First-principles data

Compound	Symmetry	System	Theory	Computed bandgap energy [eV]	lab value
tetragonal cuprous mercuric iodide	-	-1.5% uniaxial strain along [001]	PBEsol+D3(BJ)	0.74	Cu2HgI4 (I-42m): band gap 1.96 eV (film, optical measurement)
ordered Zr0.75Ti0.25O2	No. 215	-1.6% biaxial strain in the (001) plane	AM05	3.38	-
Rb2TaSI5	No. 107	-	r²SCAN	1.12	-
Ca2GeI6	No. 166	-	HSE06+D3(BJ)	2.66	-
HfRh4Zn2Ga	No. 123	-	PBEsol+DMFT	0.00	-
Zr3CuAu2Ga3Sn3	No. 2	-2% biaxial strain in the (010) plane	HISS	0.00	-
Sr2SSe	R3m	-	PBEsol+D3(BJ)	2.30	-
CsNbO3 (cesium metaniobate)	No. 99	-	LDA	1.60	-
ordered In0.75Ga0.25Sb0.25As0.75	No. 156	-	MS-B86bl	0.00	-
KYIn2I2Cl4	No. 1	-	HSE06	4.00	-
TiCuSiP	No. 129	on the lattice of ZrCuSiP	HSE06	0.00	-
PtAgC4N4	Cmcm	on the lattice of NiAgC4N4	r2SCAN+rVV10	0.00	-
Ba2SeH2	I4/mmm	-	HSE06	2.96	-
MgTa2O6	P42/mnm	+1.6% uniaxial strain along [110], other dimensions held	r²SCAN	3.34	MgTa2O6 (P42/mnm): optical gap 4.28 eV (at an unstated temperature, from the absorption edge in transmission, on a single crystal)
Mn2Co3Al	No. 65	+0.75% biaxial strain in the (100) plane	WC	0.00	-
ScRuGa	No. 63	-	r2SCAN+SOC	0.00	-
CN	No. 58	+0.5% uniaxial strain along [010]	HSE06	5.35	-
LiLuC2O6	No. 148	-	WC	4.38	-
D03 triiron aluminide	-	+2% biaxial strain in the (001) plane	HSE06	0.00	unstrained Fe3Al (Fm-3m): band gap 0 eV (metallic, no gap)
Ca2MoCuN2	No. 47	-	PBEsol+DMFT	0.00	-
CaZnP	No. 12	+2% uniaxial strain along [010]	GW (G0W0@r2SCAN)	1.19	-
NbWSi	No. 69	on the lattice of HfWSi	HSE06	0.00	-
SrSn2Br5Cl	Cm	-	HSE06	3.32	-
Cu5Si (pentacopper silicide)	No. 155	on the lattice of Cu5Ge	LDA	0.00	-
ordered AlP0.8Sb0.2	No. 119	-	HSE06	1.31	-
ordered CdBr1.5Cl1.5	No. 5	at 0.5 GPa	r²SCAN	2.75	-
NaF3	R-3m	-	DD-r2SCANH	6.73	-
ordered Mg0.25Zn0.75S	No. 160	on the lattice of MgZn3Se4	HSE06	2.74	Mg0.25Zn0.75S (alloy, P63mc): band gap 3.95 eV (film, 300 K, optical transmission)
ordered Ge0.5Si2.5N4	No. 216	+0.8% uniaxial strain along [111]	RS-DDH	5.09	-
AlIn3NP3	No. 8	+3.6% shear strain between [100] and [010]	PBE0	1.09	-
BSe (boron monoselenide)	No. 42	-	HSE06	2.75	-
Lu2BiSbO6	R3	-	HSE06	4.43	-